- Pb₃ZnSTe₂Se in Pm: HSE03 energy of mixing from Pb3ZnSTe3 and Pb3ZnSSe3 in the Amm2 structure 11.18 meV/atom
- ordered Mg₀.₂Zn₀.₈S in R3m, on the lattice of MgCd4S5: B1WC computed smallest direct gap 2.379 eV
- Ti₂GaGe₃ in Amm2: DFT-r2SCAN lowest optical phonon at the zone centre (negative if imaginary) 103.3 cm⁻¹
- Ca₃Ga₂As₄ in C2/c: r2SCAN+D3(BJ) computed band gap 0.9 eV
- MgSn₂GeO₄ in I4mm: DFT-HSE06 (remark: doubtful: it includes the strain energy of another functional's geometry) energy of mixing from MgSn3O4 and MgGe3O4 in the I4mm structure 9.837 meV/atom
- ordered MgS₀.₅Te₀.₅ in P3m1, +2.25% biaxial strain in the (0001) plane, other dimensions held: DFT-PBEsol energy relative to the unstrained cell 8.306 meV/atom, mean in-plane stress, positive in tension 2.057 GPa
- LaSO in Cmce: r2SCAN+rVV10 computed band gap 1.8 eV; vs experimental value: band gap = 2.56 eV (powder, diffuse reflectance)
- InSnBi in Cm: PET-MAD-S 1.6 (machine-learned potential) volume 28 Å³/atom